First-principles data

## AuPdPtZn (I4/mmm)
AM05 results
average volume per atom: 15 Å3/atom

## CCr<sub>3</sub>HfN<sub>3</sub> (P4/mmm)
rVV10 results
average volume per atom: 10 Å3/atom

## Ni<sub>3</sub>Si (trinickel silicide) (Pm-3m), +1% biaxial strain in the (110) plane
MACE-MPA-0 (machine-learned potential) results
average volume per atom: 11 Å3/atom

## As<sub>2</sub>Hf<sub>3</sub>Sb<sub>2</sub>Zr (P-3m1), +1.5% biaxial strain in the (10-10) plane
r²SCAN results
average volume per atom: 22 Å3/atom

## GeGaSbSe (P3m1)
r²SCAN+D3(BJ) results
average volume per atom: 27 Å3/atom

## CrNi<sub>2</sub>Sn (Pm-3m)
MACE-MPA-0 (machine-learned potential) results
remark: not the ground state
average volume per atom: 14 Å3/atom

## AlCu<sub>2</sub>Ti (P6<sub>3</sub>/mmc), -0.75% biaxial strain in the (0001) plane
EAM (force field) results
average volume per atom: 15 Å3/atom
lab value: unstrained AlCu2Ti (Fm-3m): volume 13.66 Å³/atom (diffraction)

## NiPd<sub>2</sub>Sn (P4/mmm)
SevenNet-l3i5 (machine-learned potential) results
average volume per atom: 16 Å3/atom